Computed values

Experimentally, GaAsO4 (hexagonal, P3121) has a density of 4.2 g/cm³ (calculated from X-ray cell). When GaAsO<sub>4</sub> (I4<sub>1</sub>md) is calculated with HSE06, the calculated minimum direct energy gap is 2.53 eV, the mass density is 6.09 g/cm³ and the energy relative to the most stable decomposition products is 106 meV/atom.
We ran HSE06 on AcHO (P4<sub>2</sub>/mmc) and found that its calculated minimum direct energy gap is 4.01 eV.
When Ba<sub>2</sub>BN<sub>2</sub>Cl (R-3m) is calculated with HSE06, the calculated minimum direct energy gap is 4.08 eV.
In experiments on SmInO3 (orthorhombic perovskite, Pnma), the band gap is 4.12 eV (ceramic, diffuse reflectance spectroscopy). When SmInO<sub>3</sub> (P6<sub>3</sub>cm) is calculated with HSE06 (remark: 4f levels left out), the calculated minimum direct energy gap is 3.80 eV.
When BaCaTe2 (R-3m) is calculated with HSE06, the calculated minimum direct energy gap is 2.94 eV.
Measurements on BaSnS2 (P21/c) find a band gap of 2.4 eV (monoclinic). When BaSnS2 (P21/c) is calculated with HSE06, the calculated minimum direct energy gap is 2.56 eV.
When KZnAs (P63/mmc) is calculated with HSE06, the calculated minimum direct energy gap is 1.16 eV.
When KMgRhF<sub>6</sub> (P312) is calculated with HSE06, the calculated minimum direct energy gap is 4.64 eV.